compound  space group  system  theory  cell volume per atom [Å³/atom]  expt.
BiAuSbCl  R3m  1 GPa  PBE+D3(BJ)  31.7  -
B2 YZn  Pm-3m  -  DFT-PBEsol  21.8  volume = 22.56 Å³/atom (diffraction)
cubic strontium stannate  -  -  r²SCAN+rVV10  13.3  SrSnO3 (Pnma): volume = 13.13 Å³/atom (diffraction)
RuFeCr$_{2}$N  P4/mmm  -  PET-OMat-S (machine-learned potential)  10.8  -
scandium aluminate  R-3  R3 ordering, 57% unlike pairs  SevenNet-l3i5+D3(BJ) (machine-learned potential)  10.1  ScAlO3 (Pnma): volume = 9.30 Å³/atom (293 K, diffraction)
Ge$_{2}$CO$_{6}$  C222  -  DFT-PBE  13.3  -
indium nitride  -  -  DFT-PBE  16.0  volume = 15.39 Å³/atom (diffraction)
Hf$_{2}$SrBaO$_{6}$  P4/mmm  -  PET-OMat-S (machine-learned potential)  14.5  -
L12 Ni3Pt  Pm-3m  -  DFT (LDA)  11.3  -
NbTiGe$_{4}$  F222  (001)-plane biaxial strain: -3%  DFT-PBE  15.5  -
AlGaZnO4  R3m  -  DFT-PBE  10.7  -
ZrSSe  P3m1  -  rev-vdW-DF2  23.8  -